Computed values

HSEsol predicts that skutterudite CoSb₃ has a volume of 22.2 Å³/atom. In experiments on it, the volume is 23.05 Å³/atom (diffraction).

PET-MAD (a learned potential that was trained on r²SCAN), at its own relaxed structure and not DFT's predicts that C14 HfAl₂ has a volume of 17.0 Å³/atom.

r²SCANh predicts that NdFeO₃ (Pnma, no. 62) has a lattice constant a of 5.603 Å, a lattice constant b of 7.752 Å and a lattice constant c of 5.440 Å. When NdFeO3 (Pnma) is measured, a = 5.584, b = 7.764, c = 5.453 Å (powder XRD, on the paper's own axes).

GGA-PBE predicts that B2 LaMg has a lattice constant a of 3.967 Å. When it is measured, a = 3.98 Å (B2).

PBE0 gives B₄C (Cm, no. 8) a computed least direct gap of 4.86 eV. In the lab, B4C (R-3m) shows a band gap of 2.09 eV (optical measurements).

HSE predicts that rock-salt CaS (Fm-3m) has a formation energy of -2.33 eV/atom. As measured, it has a formation enthalpy of -476 kJ/mol, or -2.47 eV/atom (298 K).

HSE06, corrected for spin-orbit coupling gives CsSnI₃ (Pnma, no. 62) (remark: it relaxed far from the starting structure) a formation energy of -1.01 eV/atom.

GGA-PBE gives LaCuOTe (P4/nmm) a volume of 20.7 Å³/atom.